Computed values

Co$_3$As [Pm$\bar{3}$n, #223] was studied in PBEsol+SOC, where its theoretical energy band gap equals 0.0 eV.

Cs$_2$RbAsF$_6$ [Fm$\bar{3}$m, #225] was studied in HSE06, where its theoretical energy band gap equals 5.8 eV.

wolframite-type gallium niobate was studied in r2SCAN, where its theoretical energy band gap equals 3.6 eV.

PdPtB [P2/m, #10] was studied in r2SCAN, where its theoretical energy band gap equals 0.0 eV.

W$_6$CoPtNi$_4$ [Amm2, #38] was studied in r2SCAN, where its theoretical energy band gap equals 0.0 eV.

strontium iron tungstate [Fm$\bar{3}$m, #225] (spins alternating (001) planes) was studied in PBEsol, where its theoretical energy band gap equals 0.0 eV.

ordered In$_{0.2}$Al$_{0.8}$As$_{0.2}$Sb$_{0.8}$ [Imm2, #44] (on the lattice of GaAl4AsSb4) was studied in optPBE-vdW, where its theoretical energy band gap equals 1.1 eV.

Hg$_2$ZnSeTe$_2$ [P3m1, #156] (at 2 GPa) was studied in r²SCAN+D3(BJ), where its theoretical energy band gap equals 0.0 eV.

Within HSEsol, Fe3GeO4 [I-42m] (on the lattice of Cu3GeO4) is found to have a theoretical energy band gap of 0.0 eV.

Within v2-sregTM, δ′-dititanium nitride (+2.25% biaxial strain in the (110) plane) is found to have a theoretical energy band gap of 0.0 eV.

TaNiB [Cmcm, #63] was studied in BEEF-vdW, where its theoretical energy band gap equals 0.0 eV.

NaPbLaBr$_6$ [P3, #143] was studied in B3LYP, where its theoretical energy band gap equals 4.7 eV.

Fe$_3$Co$_2$Ni [C2/m, #12] (at 9 GPa) was studied in PBEsol, where its theoretical energy band gap equals 0.0 eV.

Within HSE12, Y$_3$Si [Pm$\bar{3}$m, #221] is found to have a theoretical energy band gap of 0.0 eV.

Within RS-DDH, CH8N4O4Te [P-1] (+2% biaxial strain in the (100) plane, other dimensions held) is found to have a theoretical energy band gap of 6.3 eV.

Within AM05+U, YFe$_2$C$_2$ [I4/mmm, #139] is found to have a theoretical energy band gap of 0.0 eV.

Within HSE06, sulfur [Pm$\bar{3}$m, #221] (at 1.5 GPa) is found to have a theoretical energy band gap of 0.0 eV. In the lab, S (orthorhombic, Fddd) at ambient pressure shows a band gap of 2.6 eV.

Within SCAN+rVV10, Ba$_2$LaNbO$_6$ [C2/m, #12] is found to have a theoretical energy band gap of 3.6 eV.

In3As2Sb [P-3m1] (-2.4% uniaxial strain along [0001]) was studied in HSE06, where its theoretical energy band gap equals 0.0 eV.

Within vdW-DF-C09, SrAuAs [P6$_3$/mmc, #194] is found to have a theoretical energy band gap of 0.0 eV.

Within r²SCAN+rVV10, PdS2F2 [P-1] is found to have a theoretical energy band gap of 0.7 eV.

ZrSn$_4$S$_7$Se$_3$ [P3m1, #156] was studied in SOGGA, where its theoretical energy band gap equals 0.5 eV.

BaSrZrTaO$_6$ [P4/nmm, #129] (+2.25% shear strain between [001] and [110]) was studied in HSE06, where its theoretical energy band gap equals 0.0 eV.

Co$_2$MnGa [P4/mmm, #123] (P4/mmm order with 33% unlike pairs) was studied in PBEsol, where its theoretical energy band gap equals 0.0 eV. In the lab, Co2MnGa (Fm-3m) shows a band gap of 0 eV (a metal, no gap).